With r2SCAN0, we obtain for Tl3PS4 (space group #62) a lattice constant a of 8.891 Å, a lattice constant b of 11.015 Å and a lattice constant c of 9.115 Å. Experimentally, it has a = 8.733, b = 10.849, c = 8.959 Å (diffraction, on the paper's own axes).
Calculations on Zn2P2S6 (space group #12) with revTPSS yield a lattice constant a of 5.957 Å, a lattice constant b of 10.318 Å, a lattice constant c of 8.455 Å and a cell angle β of 104.14 degrees. Experiment gives Zn2P2S6 (C2/m) a = 5.958, b = 10.325, c = 6.765 Å (monoclinic layered, single crystal, single-crystal XRD, on the paper's own axes).
With PET-MAD (a learned potential that was trained on r2SCAN), at its own relaxed structure and not DFT's, we obtain for A15 Mo3Ga an energy of formation of -0.18 eV/atom. Measurements on Mo3Ga (Pm-3n) find a formation enthalpy of -66.4 kJ/mol (powder, high-temperature direct synthesis calorimetry).
With OFR2, we obtain for half-Heusler HfNiSn (space group #216) an energy of formation of -0.68 eV/atom.
Calculations on CrC6O6 (space group #62) with r2SCAN0 yield a volume of 15.6 Å³/atom. In the lab, it shows a volume of 14.88 Å³/atom (11 K, diffraction).
With rVV10, we obtain for KInS2 (space group #15) a lattice constant a of 11.102 Å, a lattice constant b of 11.102 Å, a lattice constant c of 15.032 Å and a cell angle β of 100.73 degrees.
Calculations on CsCl-type TlI with r2SCAN0 yield a computed least direct gap of 3.54 eV. As measured, TlI (Cmcm) has a band gap of 2.79 eV.
Calculations on pyrite-type RhSe2 (space group Pa-3) with r2SCAN-L yield a lattice constant a of 6.090 Å. As measured, it has a = 6.002 Å (pyrite).